First-principles data

HgPb4SeTe4 (space group I4/mmm, No. 139)
functional: DFT (PBEsol)
remark: without LO-TO splitting
highest Γ-point phonon frequency: 166 cm⁻¹

C11H6ClO3P (space group P-1, No. 2)
functional: PET-MAD-S 1.6+D3(BJ) (machine-learned potential)
remark: without LO-TO splitting
highest Γ-point phonon frequency: 3251 cm⁻¹

AgSbF4 (space group P4/mmm, No. 123)
functional: PET-MAD-S 1.6+D3(BJ) (machine-learned potential)
remark: without LO-TO splitting
highest Γ-point phonon frequency: 383 cm⁻¹

AgZn2AlSe4 (space group Pm)
functional: PET-OMat-S (machine-learned potential)
remark: without LO-TO splitting
highest Γ-point phonon frequency: 377 cm⁻¹

Al5Rh4Ta (space group P4/mmm, No. 123)
functional: PET-OMAD-S (machine-learned potential)
remark: without LO-TO splitting
highest Γ-point phonon frequency: 386 cm⁻¹

Ru2Ni2Ti2ZrHf (space group P-4m2, No. 115)
functional: HSE06 hybrid DFT
remark: without LO-TO splitting
highest Γ-point phonon frequency: 288 cm⁻¹

SnGa2MgO6 (space group P-3m1, No. 164)
functional: MACE-MPA-0+D3(BJ) (machine-learned potential)
remark: without LO-TO splitting
highest Γ-point phonon frequency: 741 cm⁻¹

TiTaRu2Si4 (space group P4mm)
functional: PET-OMat-S (machine-learned potential)
remark: without LO-TO splitting
highest Γ-point phonon frequency: 373 cm⁻¹

Cu3Ta (space group P63/mmc, No. 194)
functional: SG4
remark: without LO-TO splitting
highest Γ-point phonon frequency: 240 cm⁻¹

MnGe2O5 (space group P-1, No. 2)
functional: MACE-MPA-0 (machine-learned potential)
remark: not the ground state; without LO-TO splitting
highest Γ-point phonon frequency: 762 cm⁻¹

AlWTa2 (space group P4/mmm, No. 123)
functional: PET-MAD-S 1.6 (machine-learned potential)
remark: without LO-TO splitting
highest Γ-point phonon frequency: 293 cm⁻¹

sellaite (magnesium fluoride), biaxially strained by -2% in the (001) plane
functional: optB88-vdW
remark: doubtful: the differences between the cells may be largely numerical noise or rounding; without LO-TO splitting
highest Γ-point phonon frequency: 535 cm⁻¹
measured: unstrained MgF2 (rutile, P42/mnm): highest zone-centre phonon = 511.2 cm⁻¹ (single crystal, 300 K, Raman spectroscopy)

GaNi5As (space group P4/mmm, No. 123)
functional: DFT (PBEsol)
remark: without LO-TO splitting
highest Γ-point phonon frequency: 315 cm⁻¹

Cd2SnSTe2 (space group Imm2, No. 44)
functional: PET-MAD-S 1.6 (machine-learned potential)
remark: without LO-TO splitting
highest Γ-point phonon frequency: 177 cm⁻¹

Ni4Pt3 (space group R3, No. 146)
functional: EAM (force field)
remark: without LO-TO splitting
highest Γ-point phonon frequency: 255 cm⁻¹

C3H3IN2O3 (space group P21/m, No. 11)
functional: rVV10
remark: without LO-TO splitting
highest Γ-point phonon frequency: 3107 cm⁻¹